Simulation summary

When LaGa3Al [I4mm] is calculated with r2SCAN meta-GGA, the density is 6.016 g/cm³, the mean distance to the nearest neighbour is 2.707 Å, the lattice constant a is 4.518 Å, the lattice constant c is 10.14 Å and the mean distance from the Ga site to its first shell of neighbours is 2.596 Å.

When MnMgC2O6 [R-3] is calculated with HSE06 hybrid DFT, the density is 3.361 g/cm³, the mean distance to the nearest neighbour is 1.455 Å, the lattice constant a is 4.705 Å, the lattice constant c is 15.41 Å and the mean distance from the Mn site to its 6 nearest neighbours is 2.212 Å.

When Fe3PdO [Pm-3m] is calculated with r2SCAN meta-GGA, the density is 8.170 g/cm³, the mean distance to the nearest neighbour is 2.107 Å, the lattice constant a is 3.892 Å and the mean distance from the O site to its 6 nearest neighbours is 1.946 Å.

We ran r2SCAN meta-GGA on InAl3P3As [Pmm2] and found that its density is 3.389 g/cm³, its mean distance to the nearest neighbour is 2.410 Å, its lattice constant a is 3.976 Å, its lattice constant b is 3.976 Å, its lattice constant c is 11.27 Å and its mean distance from the In site to its 4 nearest neighbours is 2.530 Å.

We ran r2SCAN meta-GGA on MgCd2HgTe4 [P3m1] and found that its density is 5.696 g/cm³, its mean distance to the nearest neighbour is 2.827 Å, its lattice constant a is 4.623 Å, its lattice constant c is 15.12 Å and its mean distance from the Te site to its 4 nearest neighbours is 2.833 Å.

When Cd3MgSe2Te2 [P3m1] is calculated with r2SCAN meta-GGA, the density is 5.087 g/cm³, the mean distance to the nearest neighbour is 2.708 Å, the lattice constant a is 4.472 Å, the lattice constant c is 14.60 Å and the mean distance from the Mg site to its 4 nearest neighbours is 2.771 Å.

When CdHgZn2Te4 [Cm] is calculated with HSE06 hybrid DFT, the density is 6.186 g/cm³, the mean distance to the nearest neighbour is 2.706 Å, the lattice constant a is 14.87 Å, the lattice constant b is 4.482 Å, the lattice constant c is 7.798 Å and the β of the conventional cell is 99.79 °.

When MgHg3Te4 [P-43m] is calculated with r2SCAN meta-GGA, the density is 6.724 g/cm³, the mean distance to the nearest neighbour is 2.818 Å, the lattice constant a is 6.547 Å and the mean distance from the Te site to its 4 nearest neighbours is 2.835 Å.

We ran r2SCAN meta-GGA on LuCuSn [P6_3mc] and found that its density is 9.691 g/cm³, its mean distance to the nearest neighbour is 2.727 Å, its lattice constant a is 4.458 Å, its lattice constant c is 7.114 Å and its mean distance from the Sn site to its 10 nearest neighbours is 2.964 Å. As measured, it has a = 4.464, c = 7.09 Å (powder and single-crystal XRD).

We ran r2SCAN meta-GGA on LiTiRhSn [F-43m] and found that its density is 7.474 g/cm³, its mean distance to the nearest neighbour is 2.712 Å, its lattice constant a is 6.263 Å and its mean distance from the Sn site to its 8 nearest neighbours is 2.712 Å.

When AsNO [P-4] is calculated with r2SCAN meta-GGA, the density is 3.884 g/cm³, the mean distance to the nearest neighbour is 1.720 Å, the lattice constant a is 5.009 Å, the lattice constant c is 7.153 Å and the mean distance from the As site to its 4 nearest neighbours is 1.759 Å.

We ran r2SCAN meta-GGA on LiPtF6 [R-3] and found that its density is 5.348 g/cm³, its mean distance to the nearest neighbour is 1.989 Å and its lattice constant c is 6.868 Å. In experiments on LiPtF6 (R-3), c = 13.592 Å (single crystal, 100 K, single-crystal X-ray diffraction).

When Sr3La3P3Te2Se [Cm] is calculated with r2SCAN meta-GGA, the density is 4.859 g/cm³, the mean distance to the nearest neighbour is 3.066 Å, the lattice constant a is 7.692 Å, the lattice constant b is 13.32 Å, the lattice constant c is 7.816 Å and the β of the conventional cell is 109.1 °.

When TiP [Fm-3m] is calculated with r2SCAN meta-GGA, the density is 4.234 g/cm³, the mean distance to the nearest neighbour is 2.491 Å, the lattice constant a is 4.983 Å and the mean distance from the Ti site to its 6 nearest neighbours is 2.491 Å. As measured, TiP (hexagonal, P63/mmc) has a density of 4.27 g/cm³ (theoretical density).

When ZnGa3Y4 [Imm2] is calculated with DFT (PBEsol), the density is 5.727 g/cm³, the mean distance to the nearest neighbour is 2.843 Å, the lattice constant a is 6.210 Å, the lattice constant b is 10.16 Å, the lattice constant c is 5.794 Å and the mean distance from the Y site to its first shell of neighbours is 3.216 Å.

We ran r2SCAN meta-GGA on Mg4Au3Ga [P4/mmm] and found that its density is 8.851 g/cm³ and its mean distance to the nearest neighbour is 2.829 Å.